We ran r²SCAN+rVV10 on the (100) face of Sn3As4 in I-42m and found that its surface energy is 0.69 J m-2.
When CsYZnS3 in Cmcm is calculated with r²SCAN+rVV10, the density ρ is 3.97 g/cm³, the energy above the convex hull of competing phases is -15 meV/atom and the cohesion energy is 4.46 eV/atom.
We ran r²SCAN0 on barium orthosilicate in P213 and found that its electronic dielectric constant is 2.70, its frequency of the softest optical mode at the Brillouin-zone center is -60 cm-1 and its wavenumber of the highest vibrational mode at the Brillouin zone center with TO–LO splitting is 1007 cm-1.
We ran r²SCAN+U on vanadium dioxide(M) (no spin) and found that its formation enthalpy is -2.35 eV/atom. Experimentally, VO2 (P21/c) has a formation enthalpy of -2.47 eV/atom (298 K).
We ran r²SCAN+U on Tl2CuO4 in I41/a and found that its theoretical smallest valence-to-conduction band separation at the same k-point is 0.59 eV.
When NaBeB3O6 in Pna21 is calculated with r2SCAN meta-GGA, the net magnetization is 0.00 μB/atom.
We ran Boltzmann equation in r²SCAN on RbK3Hg4Sb4Te10Se2 in Pm and found that its coherence fraction κ_C/(κ_P + κ_C) at room temperature from r2SCAN BTE calculations is 30.00 %, its κ_L,max/κ_L,min at room temperature (r2SCAN, BTE) is 1.30, its lattice thermal conductivity along the least conductive direction at room temperature (BTE, r2SCAN) is 0.23 W m-1 K-1, its average relative linewidth ⟨Γ/ω⟩ at room temperature from the r2SCAN phonon Boltzmann equation is 6.10 % and its mean phonon thermal conductivity at room temperature calculated with the r2SCAN functional is 0.27 W m-1 K-1.
We ran r2SCAN meta-GGA on Cs7Rb2OTe in Cmcm (remark: the magnetic order is undecided) and found that its net magnetization is 0.09 μB/atom.
We ran r2SCAN meta-GGA on Co3NiSi4 in R3 and found that its Allen–Dynes logarithmic average frequency is 28.7 meV and its λ⟨ω²⟩ (r2SCAN) is 291 meV².
We ran r2SCAN meta-GGA on TlPb in P63/mmc and found that its modulus of rigidity is 6 GPa and its modulus of elasticity in tension is 16 GPa.
When La2Zn17 in R-3m is calculated with r2SCAN meta-GGA, the r2SCAN resistivity of a square wire of width 8 nm at room temperature is 44.0 micro-ohm cm.
We ran rev-vdW-DF2 on Sb6Te13 in R-3m and found that its density ρ is 6.47 g/cm³, its energy above the convex hull of competing phases is 31 meV/atom and its DOS at the Fermi level is 0.46 per eV per atom.
When Li5Cu2Ge2 in P-3m1 is calculated with r2SCAN meta-GGA, the modulus of rigidity is 41 GPa and the modulus of elasticity in tension is 94 GPa.
We ran r²SCAN+rVV10 on CuAuSiSe3 in Cc and found that its bulk modulus B_0 is 38 GPa.
When Ta3Bi in P4/nmm is calculated with r²SCAN+rVV10, the cell volume per atom is 21.2 Å^3/atom.
We ran r²SCAN+rVV10 on CoNi3Be4 in Im-3m and found that its modulus of rigidity is 143 GPa and its modulus of elasticity in tension is 349 GPa.
We ran r2SCAN meta-GGA on the (100) face of cubic scandium dodecaboride and found that its surface energy is 2.55 J m-2.
When silver metagermanate in P212121 is calculated with r2SCAN meta-GGA, the modulus of rigidity is 17 GPa and the modulus of elasticity in tension is 49 GPa.
When CrZr6I12 in R-3 is calculated with r2SCAN meta-GGA, the theoretical bandgap energy is 1.11 eV.
We ran r2SCAN meta-GGA on the (100) face of Cd5OS4 in I-4m2 and found that its surface energy is 0.48 J m-2.
When CoNi4Zn2Si8 in I-4m2 (spin-orbit: if heavy) is calculated with anisotropic Eliashberg theory in r²SCAN, the anisotropic Migdal–Eliashberg critical temperature T_c (r²SCAN, SOC-corrected where applicable) is 0.4 K.
When Na2MgCd3Al2Te8 in P1 is calculated with HSE06 hybrid DFT, the cell volume per atom is 34.9 Å^3/atom.
We ran r2SCAN meta-GGA on Sr4Mg8In3Ga3Al2N16 in Pm and found that its formation enthalpy is -0.83 eV/atom.
When Ta2IrAl3 in P63/mmc is calculated with DFT (PBEsol), the bulk modulus B_0 is 199 GPa.
We ran r2SCAN meta-GGA on TbReCo in Cmcm and found that its cell volume per atom is 17.3 Å^3/atom.
We ran r2SCAN meta-GGA on RbTe2O6 in P63mc and found that its r2SCAN-BTE phonon thermal conductivity at room temperature, maximised over all directions is 1.45 W m-1 K-1.
When MgZn2O3 in Imm2 is calculated with HSE06 hybrid DFT, the theoretical bandgap energy is 3.21 eV. In experiments on MgZn2O3 (alloy, P63mc), the band gap is 3.99 eV (film, optical transmission).
When magnesium orthotellurate in Ia-3 is calculated with r2SCAN meta-GGA, the formation enthalpy is -2.31 eV/atom.
We ran r2SCAN meta-GGA on CaSn(BO3)2 in R-3 and found that its modulus of rigidity is 64 GPa and its modulus of elasticity in tension is 165 GPa.
We ran r2SCAN meta-GGA on Ta2VB2 in P4/mbm and found that its density ρ is 12.41 g/cm³, its energy above the convex hull of competing phases is -49 meV/atom, its cohesion energy is 7.41 eV/atom and its DOS at the Fermi level is 0.29 per eV per atom.
We ran Meep, on r²SCAN with the gap of HSE06 on Nd2Cd6Se9 in P-31m and found that its wire-grid extinction ratio (ER) at λ = 193 nm is 31.2 dB and its wire-grid transmittance T at λ = 193 nm is 27 %.
When Rb2Zn5Sb4 in Cmcm is calculated with HSE06 hybrid DFT, the formation enthalpy is -0.31 eV/atom.